formula & symmetry & case & measured & theory & remark & result \\
\hline
Fe$_{5}$CoPt$_{2}$ & I4/mmm, #139 & neutral Pt antisite on the Co site (Pt$_\text{Co}$), supercell size: 32 atoms & - & PBEsol+DMFT & - & max. long-lived d moment (PM state) 2.103 Bohr magnetons; max. instantaneous d moment 2.544 Bohr magnetons \\
ZrPd$_{2}$Cu & Pmmn, #59 & Hf substitutional on Zr (Hf$_\text{Zr}$), 1 of 8 replaced & - & HSE06 & - & electronic density of states near the Fermi level (within about 0.4 eV) 0.332 states/eV per atom \\
barium cadmium diphosphate (BaCdP$_{2}$O$_{7}$) & P-1, #2 & neutral P antisite on the Cd site (P$_\text{Cd}$), 44-atom simulation cell, with respect to the elemental phases & - & r2SCAN+D3(BJ) & doubtful: it includes the strain energy of another functional's geometry & formation energy E$_{f}$ 3.37 eV \\
TiPd$_{2}$ & I4/mmm, #139 & In substitutional on Ti (In$_\text{Ti}$), 1 of 9 replaced & - & HSE06 & - & electronic density of states near the Fermi level (within about 0.4 eV) 0.452 states/eV per atom \\
Sr$_{2}$TiSnO$_{6}$ & Fm-3m, #225 & - & - & LDA & - & VRH shear modulus G 107.2 GPa; polycrystalline Young's modulus (Hill) 269.8 GPa; Hill-averaged Poisson ratio 0.259; aggregate compressional wave velocity V$_{P}$ 7.434 km/s; transverse elastic wave velocity in the polycrystal 4.243 km/s; Debye temperature from elastic constants 609.6 K \\
Zr$_{2}$ZnIn(110) slab & P4/mmm, #123 & 8.6 Å thick layer & - & LDA & doubtful: it includes the strain energy of another functional's geometry & surface energy per unit area 1.80 J m-2 \\
ScCoTiSi$_{2}$ & C2/m, #12 & - & - & r2SCAN & - & lattice parameter a 9.522 Å; lattice parameter b 3.885 Å; c 9.178 Å; ρ 4.674 g/cc; ⟨d$_{NN}$⟩ 2.409 Å; conventional unit cell angle β 119.5 degrees \\
Pb$_{3}$SnS$_{4}$(010) slab & P2$_{1}$/m, #11 & 4.1 Å thick layer & - & LDA & doubtful: it includes the strain energy of another functional's geometry & surface energy per unit area 0.33 J m-2 \\
CaMg$_{5}$Cu$_{2}$(010) slab & Immm, #71 & 12.3 Å thick layer & - & LDA & doubtful & electronic density of states near the Fermi level (within about 0.2 eV) 0.594 states/eV per atom \\
double perovskite LiLa$_{2}$RuO$_{6}$ & - & - & ordered moment 2.2 μB (powder, for Ru, neutron diffraction) & BLYP & not the ground state & maximum atom-resolved spin moment 1.787 Bohr magnetons \\
AlBN$_{2}$(010) slab & Pc, #7 & 5.6 Å thick layer & - & HSE06 & - & ⟨d$_{NN}$⟩ 1.555 Å; film thickness t from the outermost nuclear positions 4.003 Å; smallest interatomic separation 1.467 Å \\
Cs$_{2}$KIrF$_{6}$(110) slab & Fm-3m, #225 & 12.8 Å thick layer & - & HSE06 & - & surface energy per unit area 0.34 J m-2 \\
BeHg4Te5 & - & (010) film, about 9 Å thick (on the ordered crystal's own axes) & - & GAM & - & ionization potential 4.85 eV \\
HfTa$_{2}$Si$_{2}$ & P4/mbm, #127 & - & - & PBEsol & - & electronic density of states near the Fermi level (within about 0.4 eV) 0.296 states/eV per atom; VRH shear modulus G 129.6 GPa; polycrystalline Young's modulus (Hill) 319.9 GPa; single-crystal elastic constant C11 389.5 GPa; single-crystal elastic constant C12 91.80 GPa; single-crystal elastic constant C13 129.6 GPa \\
ordered Ta$_{0.5}$Nb$_{0.5}$N(100) slab & Imm2, #44 & 5.8 Å thick layer & - & PBEsol & - & surface energy per unit area 3.52 J m-2 \\
BaAgBi(11-20) slab & P-6m2, #187 & 4.9 Å thick layer & - & r2SCAN+SOC & - & ionization potential 3.17 eV \\
BaN$_{3}$Cl & P2$_{1}$/m, #11 & C substitutional on N (C$_\text{N}$) (3-fold site), 1 of 18 replaced & - & PBEsol & doubtful: it relaxed to a cell whose proportions differ from the given one's by over 8% & energy of substitution 3.04 eV \\
Ag5Al3 & R3m & - & - & LDA & doubtful & electronic density of states near the Fermi level (within about 0.4 eV) 0.282 states/eV per atom \\
face-centered cubic elemental rhodium(001) slab & - & 9.4 Å thick layer & - & LDA & - & electronic density of states near the Fermi level (within about 0.2 eV) 1.542 states/eV per atom \\
Zr$_{5}$Fe$_{4}$Rh & P4/mmm, #123 & - & - & MACE-MPA-0 (machine-learned potential) & - & bulk elastic modulus 133 GPa \\
ZrTiTe3 & P21/m & - & - & PBEsol & - & average volume per atom 25.3 Å³ per atom \\
SrZnO2 & P3121 & F substituting for O, 1 in 18 & SrZnO2 (Pnma): band gap 3.95 eV (nanostructure, optical absorption edge) & r2SCAN+D3(BJ)-ATM & - & calculated largest E$_{g}$ near the Fermi energy 2.551 eV; calculated energy gap between occupied and unoccupied states 0.000 eV \\
TaMo$_{2}$Se$_{6}$ & Cm, #8 & sheet, 2-layer stack & - & r2SCAN+D3(BJ) & - & E$_{vac}$ − E$_{F}$ 5.53 eV \\
monoclinic IrK2Cl2Br4 & C2/m & (0 0 1) face, 11.7 Å thick film & - & PBEsol & - & E$_{vac}$ − E$_{F}$ 5.80 eV \\
RuScK2O6 & Fm-3m & - & - & LDA & - & electronic density of states near the Fermi level (within about 0.4 eV) 0.393 states/eV per atom \\
ordered AgGaTe$_{0.5}$Se$_{1.5}$ & Fmm2, #42 & - & - & AM05 & - & average volume per atom 26.7 Å³ per atom \\
Ga2SeS & R3m & sheet, 3 layers & - & r2SCAN & doubtful & ionization potential 5.45 eV \\
BSe & R3m & sheet, 4 layers & - & rVV10 & doubtful & ionization potential 5.28 eV \\
Mg$_{6}$RhAg$_{2}$(0001) slab & P-3m1, #164 & 8.7 Å thick layer & - & PBEsol & - & surface energy per unit area 0.95 J m-2 \\
inverse perovskite Ti$_{3}$InN & - & Cl substitutional on N (Cl$_\text{N}$), x_Cl = 25% & - & PBEsol & - & lattice parameter a 4.231 Å; mean distance between the dopant and its 6 nearest neighbours 2.287 Å; ΔV$_{atom}$/V$_{atom}$ 6.015 % \\
V$_{2}$CrCo(110) slab & P4/mmm, #123 & 4.1 Å thick layer & - & r2SCAN & doubtful & magnetic moment per atom 0.15 Bohr magnetons per atom \\
Zr$_{8}$NbMoGa$_{6}$ & I-42m, #121 & - & - & r2SCAN+SOC & - & average volume per atom 19.0 Å³ per atom \\